Computed values

formula  symmetry  case  functional  remark  result  experiment
LiCr3Co2O8  No. 160  -  PBE+U  -  largest on-site spin moment 2.850 Bohr magnetons  -
Hf11VO24  No. 25  -  DFT-r2SCAN  -  largest on-site spin moment 0.778 Bohr magnetons  -
rutile-type vanadium(II) fluoride  -  +1% equibiaxial strain in (001)  TPSS  -  largest on-site spin moment 2.683 Bohr magnetons  -
tetragonal spinel manganese(II,III) oxide  -  +1% equibiaxial strain in (100)  DFT-HSE06  not the ground state  largest on-site spin moment 4.018 Bohr magnetons  unstrained Mn3O4 (hausmannite, I41/amd): ordered moment 4.34 μB (for Mn, 4.7 K, tetrahedral A site)
CaVPbO5  C2/m  -  DFT-r2SCAN  -  largest on-site spin moment 0.000 Bohr magnetons  -
AuVF4  No. 59  -  DFT-r2SCAN  -  largest on-site spin moment 1.850 Bohr magnetons  -
NaAsVO4  No. 148  -  PBE+U  -  largest on-site spin moment 2.620 Bohr magnetons  -
nickel gallium sulfide  No. 12  uniaxial strain ε = +0.5% along [010]  rev-vdW-DF2  -  largest on-site spin moment 1.059 Bohr magnetons; strain-induced change in total energy 0.111 meV atom⁻¹; uniaxial normal stress (compression negative) 0.523 GPa  -
NaSr4Fe10P10  I4/m  -  DFT-PBE  -  largest on-site spin moment 0.000 Bohr magnetons  -
V4Co2B  No. 227  -  DFT-PBE  -  largest on-site spin moment 0.390 Bohr magnetons  -
Zr2FeSe2S2  No. 8  (001)-plane biaxial strain: +1%, cell clamped out of plane  DFT-PBE  -  largest on-site spin moment 2.275 Bohr magnetons; strain-induced change in total energy 1.749 meV atom⁻¹; mean in-plane stress σ∥ (positive = tensile) 1.390 GPa  -
nickel titanate  No. 161  -  DFT-PBEsol  -  largest on-site spin moment 1.355 Bohr magnetons  NiTiO3 (R-3): ordered moment 2.25 μB (powder, for Ni, neutron diffraction)
TiMo2ReS8  P3m1  -  RPBE  -  largest on-site spin moment 0.419 Bohr magnetons  -
Cs2FeGaS4  No. 5  (001)-plane biaxial strain: +3%, cell clamped out of plane  DFT (LDA)  -  largest on-site spin moment 3.326 Bohr magnetons; strain-induced change in total energy 5.806 meV atom⁻¹; mean in-plane stress σ∥ (positive = tensile) 1.133 GPa  -
VCuCl2F  No. 12  -  DFT-PBEsol  doubtful: it relaxed to a cell whose proportions differ from the given one's by over 8%  largest on-site spin moment 2.338 Bohr magnetons  -
Rb2Cr2Ni2O7  No. 162  -  PBE+U  -  largest on-site spin moment 1.980 Bohr magnetons  -
CaMnF2I2  No. 166  -  DFT-r2SCAN  -  largest on-site spin moment 4.552 Bohr magnetons  -
Y2CoP3  No. 191  -  DFT-PBE  -  largest on-site spin moment 0.000 Bohr magnetons  -
nickel oxide  No. 166  +2.4% strain along the [0001] axis, no transverse cell relaxation  revPBE  -  largest on-site spin moment 1.353 Bohr magnetons  unstrained NiO (rhombohedral, R-3m): ordered moment 2 μB (for Ni, neutron diffraction)
sodium ferrite  No. 12  -2% equibiaxial strain in (001)  DFT-PBEsol  -  largest on-site spin moment 3.461 Bohr magnetons; strain-induced change in total energy 7.708 meV atom⁻¹  unstrained NaFeO2 (β, Pna21): ordered moment 4.2 μB (for Fe, 290 K)
MnSe  R-3m  at 2 GPa  BLYP  -  largest on-site spin moment 4.128 Bohr magnetons  -
CaMn2SbBi  No. 156  uniaxial strain ε = -1.6% along [11-20]  DFT (LDA)  -  largest on-site spin moment 3.228 Bohr magnetons  -
CaCrCl5  No. 15  ferromagnetic  r2SCAN+rVV10  -  largest on-site spin moment 2.849 Bohr magnetons  -
Cr2SO4F2  No. 15  -  PBE+U  -  largest on-site spin moment 3.770 Bohr magnetons  -
BaFe2TiO6  No. 146  -  DFT-r2SCAN  -  largest on-site spin moment 3.914 Bohr magnetons  -
AgCrHfS4  No. 10  +1.6% strain along the [100] axis, no transverse cell relaxation  DFT-PBE  -  largest on-site spin moment 3.181 Bohr magnetons  -
KMnB3O6  No. 2  -  PBE+U  -  largest on-site spin moment 4.610 Bohr magnetons  -
Hf2TiVO8  Cm  -  LDA+U  -  largest on-site spin moment 1.030 Bohr magnetons  -
RbNaNiF4  I4mm  -  vdW-DF-cx  -  largest on-site spin moment 1.677 Bohr magnetons  -
Li2MnV3O8  No. 160  uniaxial strain ε = -1.5% along [0001]  PBE+U  -  largest on-site spin moment 4.515 Bohr magnetons  -
Ag2Hf2MnF14  No. 12  -  DFT-r2SCAN  -  largest on-site spin moment 4.320 Bohr magnetons  -
rutile-type cobalt(II) fluoride  -  (001)-plane biaxial strain: -3.6%, cell clamped out of plane  PBE+U  -  largest on-site spin moment 2.790 Bohr magnetons  unstrained CoF2 (rutile, P42/mnm): ordered moment 2.57 μB (powder, for Co, neutron diffraction)